Al$_2$BAs$_3$ (P3m1), (0001) in-plane biaxial strain of +3% by DFT-PBEsol => V/N 20.7 A^3/atom
Li$_3$NbO$_4$ (lithium orthoniobate) (I4/mmm), at 1.5 GPa by DFT-r2SCAN => V/N 8.8 A^3/atom [lab value: Li3NbO4 (C2/m) at ambient pressure: volume 9.48 Å³/atom (300 K, diffraction)]
Pb$_3$Sn$_2$HgTe$_6$ (C2/m) by MACE-MPA-0 (machine-learned potential) => V/N 33.5 A^3/atom
Mg$_2$NiAu$_3$ (R$\bar{3}$m) by optB88-vdW => V/N 18.1 A^3/atom
SnHfGe$_2$O$_7$ (C2) by DFT-r2SCAN => V/N 13.5 A^3/atom
Pd$_6$Ge$_2$S (P$\bar{6}$2m) by DFT-PBEsol => V/N 14.5 A^3/atom
MnFe2Ni3 (P4/mmm) by DFT-PBEsol => V/N 11.3 A^3/atom
Ba$_3$Bi$_2$O$_8$ (R$\bar{3}$m) by DFT-PBEsol => V/N 18.2 A^3/atom
La$_4$CuIn (P4/mmm) by DFT-HSE06 (remark: doubtful: it relaxed to a cell whose proportions differ from the given one's by over 8%) => V/N 32.5 A^3/atom
YSc$_2$S$_3$ (P$\bar{3}$m1) by PET-OMat-S (machine-learned potential) => V/N 18.9 A^3/atom
Nb$_5$In$_3$ (Cmmm) by DFT-HSE06 => V/N 18.9 A^3/atom
MoZnAl$_2$ (I$\bar{4}$m2) by LDA+SOC => V/N 14.1 A^3/atom